Simulation summary

At the r2SCAN+rVV10 level, BaCr2O5 in Pmmn (+3% uniaxial strain along [001]) (remark: doubtful: the result may have an error that comes from the set-up or the analysis) shows a maximum spin magnetic moment on a single atom of 1.590 μ_B.

At the HSE level, manganese mercury selenide (MnHg3Se4) in P-43m, #215 (under biaxial strain of +1% in the (111) plane) shows a maximum spin magnetic moment on a single atom of 4.448 μ_B.

At the rVV10 level, C4H12CuN2O4 in P2_1/c, #14 (external pressure of 0.5 GPa) shows a maximum spin magnetic moment on a single atom of 0.583 μ_B.

At the r²SCAN level, Cu2MnSiS3Se in Cm (at 7.5 GPa) shows a maximum spin magnetic moment on a single atom of 4.265 μ_B.

According to PBE0-1/3, CrRbSe2O8 in P-3, #147 (ferromagnetic alignment) has a maximum spin magnetic moment on a single atom of 2.856 μ_B.

According to r²SCAN, MgVF6 in C2/m has a maximum spin magnetic moment on a single atom of 0.839 μ_B.

According to SOGGA, Sc2MnAuC in P4/mmm (remark: not the ground state; doubtful) has a maximum spin magnetic moment on a single atom of 1.478 μ_B, a magnetocrystalline anisotropy energy (positive for an easy axis) of -0.120 meV atom⁻¹ and a K_u of -1.277 MJ/m³.

According to r2SCAN+D3(BJ), ErSBr in Pmmn, #59 has a maximum spin magnetic moment on a single atom of 2.982 μ_B.

At the vdW-DF-cx level, Na2MnSnS4 in I-4 shows a maximum spin magnetic moment on a single atom of 4.338 μ_B.

According to HSE, NiTa2O6 in P-421m has a maximum spin magnetic moment on a single atom of 1.729 μ_B and a median optical transition energy of 9.257 eV. Measurements on NiTa2O6 (tri-rutile, P42/mnm) find an ordered moment of 1.93 μB (for Ni, 2 K, neutron powder diffraction).

At the HSE06+D3(BJ) level, Ti2VS4Te2 in P3m1 shows a maximum spin magnetic moment on a single atom of 1.470 μ_B.

At the MVS level, C4H8CuN2O4 in P21/c (at 6 GPa) shows a maximum spin magnetic moment on a single atom of 0.612 μ_B.

According to HSE, MoSi3C4 in Fmm2 (Aem2 order) has a maximum spin magnetic moment on a single atom of 1.642 μ_B.

At the LDA level, iron thallium oxide (FeTlO3) in R-3, #148 (under +0.75% shear between [1-100] and [11-20]) shows a maximum spin magnetic moment on a single atom of 1.947 μ_B.

At the optB88-vdW level, BiFeO3 in P4mm (+3% uniaxial strain along [100]) shows a maximum spin magnetic moment on a single atom of 3.683 μ_B. Measurements on unstrained BiFeO3 (perovskite, R3c) find an ordered moment of 3.7 μB (for Fe, neutron diffraction).

At the r2SCAN+rVV10 level, Cr2Ga2SeS5 in Cm (spins alternating (001) planes) shows a maximum spin magnetic moment on a single atom of 3.043 μ_B and a ΔE vs. ferromagnetic start of 13.22 meV per Cr atom.

According to r²SCAN, rubidium titanium bromide (RbTiBr3) in P6_3/mmc, #194 (biaxially strained by -2.4% in the (11-20) plane, cell otherwise fixed) (remark: doubtful: the k-mesh, or the interpolation on it, may be too coarse) has a maximum spin magnetic moment on a single atom of 1.090 μ_B.

At the r²SCAN level, intermetallic TiMn2Pt in P4/mmm, #123 (AFM ↑↑↓↓) shows a maximum spin magnetic moment on a single atom of 3.389 μ_B.

At the HSE level, BaV2SnO6 in P4/mmm shows a maximum spin magnetic moment on a single atom of 1.155 μ_B.

At the r2SCAN+D3(BJ) level, C12H10CuN12 in P-1 (+1.5% biaxial strain in the (001) plane) shows a maximum spin magnetic moment on a single atom of 0.679 μ_B, a strain-induced change in total energy of 0.345 meV atom⁻¹ and an average in-plane stress (σ_xx + σ_yy)/2 (tensile > 0) of 0.350 GPa.

At the r²SCAN level, cesium neptunium chloride (Cs2NpCl6) in Fm-3m, #225 shows a maximum spin magnetic moment on a single atom of 3.096 μ_B.

According to r²SCAN, C4H12Cl2CoN20 in P4nc, #104 (external pressure of 4 GPa) has a maximum spin magnetic moment on a single atom of 0.889 μ_B.

According to r²SCAN, zircon-type erbium(III) phosphate has a maximum spin magnetic moment on a single atom of 2.902 μ_B.

According to mTASK, C8H20AsLiO4 in C2/c, #15 has a maximum spin magnetic moment on a single atom of 0.819 μ_B.